Task: estimate the DFT-PBE result for the TiSi (010) surface [Cmmm] (12.4 Å thick film) (remark: doubtful: it includes the strain energy of another functional's geometry).
Answer: E_surf 1.10 J/m²

Q: What does DFT (LDA) give for a (11-20)-oriented film of SrPbCl4 (~8 Å slab cut parallel to {110} of the cubic parent structure, with Hg occupying the outermost Pb sites)?
A: The ionization potential (IP) is 6.46 eV.

Q: What does DFT (LDA) give for a neutral Sb-on-In antisite (next to 1 As and 3 Sb) in In2AsSb [P3m1] (36-atom cell)?
A: The largest atomic spin magnetic moment is 0.000 Bohr magnetons.

Q: What does DFT-PBEsol give for a free-standing 2D crystal of Pb4TeSe3?
A: The mean NN distance is 2.838 Å, the vertical distance between the top and bottom atoms is 3.192 Å, the unit-cell parameter a is 6.215 Å, the mean Se–neighbor distance (5 nearest neighbors) is 3.044 Å and the mean Te–neighbor distance (5 nearest neighbors) is 3.109 Å.

Task: estimate the DFT-PBE result for the TaNbN2 (100) surface [Imm2] (8.9 Å thick film).
Answer: N(E) within ~0.2 eV of E_F 0.540 states/eV per atom

Task: estimate the DFT-r2SCAN result for YAlF6 [P4/mmm] (remark: doubtful: the cell and its end members may not have kept one structure).
Answer: mixing energy relative to YF3 and AlF3 in the Pm-3m structure 78.98 meV atom⁻¹

As measured, undoped SbSeI (Pnma) has a band gap of 1.66 eV.
Task: estimate the r²SCAN+D4 result for tellurium on the iodine site in SbSeI [Pnma] (on 1 of 8 sublattice sites).
Answer: calculated maximum bandgap in the neighbourhood of the Fermi energy 0.863 eV and calculated E_LUMO − E_HOMO 0.212 eV

As measured, SiO2 (amorphous) has an ionisation energy of 9.4 eV.
Q: What does DFT-PBEsol give for the (0001) surface of α-quartz SiO2 [P3221] (7.3 Å film)?
A: The ionization potential (IP) is 8.51 eV.

Q: What does DFT-PBEsol give for a neutral Cd vacancy in Cs2CdPbF6 [Fm-3m] (40-atom cell)?
A: The mean outward NN displacement Δr around the defect is 0.179 Å and the max. displacement of host atoms is 0.213 Å.

Q: What does DFT-PBEsol give for Ga4Lu3InO12 [R3]?
A: The formation enthalpy is -2.38 eV/atom.

Task: estimate the DFT-PBEsol result for the (10-10) surface of hexagonal NiSe [P63/mmc] (6.3 Å film) (remark: doubtful).
Answer: N(E) within ~0.2 eV of E_F 0.721 states/eV per atom

Q: What does optB86b-vdW give for a sheet of YBi2SbS6 [Cm] (2 layers)?
A: The calculated smallest direct gap is 1.097 eV.